{"compound": "PbCo2La2Si", "space_group": "P4mm, no. 99", "system": "using the La2Co2GeSi cell parameters", "method": "DFT (PBEsol)", "density of states within about 0.2 eV of the Fermi level [states/eV per atom]": 0.698, "spin polarisation near the Fermi level [%]": 35.12, "largest spin moment on one atom [μB]": 0.308}
{"compound": "NiSi2", "space_group": "Fm-3m", "system": "+2% biaxial strain in the (001) plane", "experimental value": "unstrained NiSi2 (Fm-3m): plasma energy = 4.6 eV (Drude fit to optical constants); unstrained NiSi2 (Fm-3m): plasma energy = 4.6 eV", "method": "DFT (r2SCAN)", "density of states within about 0.2 eV of the Fermi level [states/eV per atom]": 0.273, "mean Fermi velocity [10⁵ m/s]": 6.616, "Drude plasma energy (mean over directions) [eV]": 5.423, "Drude plasma energy (in the basal plane) [eV]": 5.559, "Drude plasma energy (along c) [eV]": 5.141, "resistivity times mean free path, ρλ (mean over directions) [10⁻¹⁶ Ω m²]": 13.83}